When Sn$_{4}$NO in I4$_{1}$md is calculated with r2SCAN, the formation enthalpy is 0.14 eV/atom.
We ran PET-OMat-S (machine-learned potential) on FeRhPdMn in I$\bar{4}$m2 (remark: doubtful: it relaxed to a cell whose proportions differ from the given one's by over 8%) and found that its formation enthalpy is -0.08 eV/atom.
When CuCo$_{3}$ in P$\bar{6}$m2 is calculated with LDA (remark: doubtful: it includes the strain energy of another functional's geometry), the formation enthalpy is 0.07 eV/atom.
When Hg$_{2}$Pb$_{4}$SeTe$_{5}$ in P3m1 is calculated with WC, the formation enthalpy is -0.14 eV/atom.
When Ti$_{2}$MnIr$_{2}$PdGa$_{2}$ in P$\bar{4}$m2 is calculated with PET-OMat-S (machine-learned potential), the formation enthalpy is -0.68 eV/atom.
We ran r2SCAN on CaYPd$_{2}$As$_{2}$ in P$\bar{3}$m1 and found that its formation enthalpy is -1.21 eV/atom.
We ran OFR2 on W3Se4 in R-3 (remark: doubtful: it includes the strain energy of another functional's geometry) and found that its formation enthalpy is -0.36 eV/atom.
When In8P3Sb5 in P3m1 is calculated with r2SCAN, the formation enthalpy is -0.23 eV/atom.
When Y$_{2}$ScInN in P4/mmm is calculated with revTPSS, the formation enthalpy is -1.12 eV/atom.
When Au$_{5}$InF$_{8}$ in R$\bar{3}$m is calculated with PBEsol, the formation enthalpy is -0.74 eV/atom.
We ran PBEsol on LiBrF$_{6}$ in R$\bar{3}$m and found that its formation enthalpy is -1.38 eV/atom.
When Ru$_{2}$Mo$_{2}$Si$_{3}$Ge in P4mm is calculated with HSE06, the formation enthalpy is -0.32 eV/atom.
When ErPO$_{4}$ in I4$_{1}$/amd is calculated with MACE-MPA-0 (machine-learned potential), the formation enthalpy is -3.24 eV/atom. As measured, ErPO4 (I41/amd) has a formation enthalpy of -1985 kJ/mol, or -3.429 eV/atom (powder, 298 K, oxide-melt drop solution calorimetry).
We ran vdW-DF-C09 on Li2TiBr6 in P-31m and found that its formation enthalpy is -1.90 eV/atom.
When SnAsS3 in C2/m is calculated with rev-vdW-DF2, the formation enthalpy is -0.28 eV/atom.
We ran BEEF-vdW on ZrNb2Si2C5 in P3m1 (P3m1 order with 30% unlike pairs) (remark: doubtful: it includes the strain energy of another functional's geometry) and found that its formation enthalpy is 0.01 eV/atom.
When LuZr$_{4}$TiGe$_{4}$ in P4/m is calculated with optB86b-vdW (remark: doubtful: it includes the strain energy of another functional's geometry), the formation enthalpy is -0.78 eV/atom.
When WIr2Co in Amm2 is calculated with SCAN (remark: doubtful: it includes the strain energy of another functional's geometry), the formation enthalpy is -0.30 eV/atom.
We ran PET-OMat-S (machine-learned potential) on Pt$_{3}$AgCu$_{4}$In$_{4}$ in P3m1 and found that its formation enthalpy is -0.12 eV/atom.
We ran mBEEF on BaAg$_{2}$ZnSi in Imm2 (remark: doubtful: it includes the strain energy of another functional's geometry) and found that its formation enthalpy is -0.17 eV/atom.
We ran HSE06 on ZrPt$_{5}$Ag$_{2}$ in I4/mmm and found that its formation enthalpy is -0.61 eV/atom.
We ran BEEF-vdW on MgCuP in P4/nmm and found that its formation enthalpy is -0.41 eV/atom.
When Hg$_{2}$ZnTe$_{3}$ in Immm is calculated with r2SCAN, the formation enthalpy is -0.10 eV/atom.
When Ti$_{6}$CoS$_{2}$ in P$\bar{6}$2m is calculated with LDA (remark: doubtful: it includes the strain energy of another functional's geometry), the formation enthalpy is -0.96 eV/atom.